Q: What does vdW-DF-cx give for TaVW2 (P4/mmm)?
A: The volume is 15.6 Å³ per atom.

Task: estimate the GGA-PBEsol result for hexagonal WC (at 2.5 GPa).
Answer: volume 10.2 Å³ per atom
When WC (P-6m2) at ambient pressure is measured, the volume is 10.32 Å³/atom (diffraction).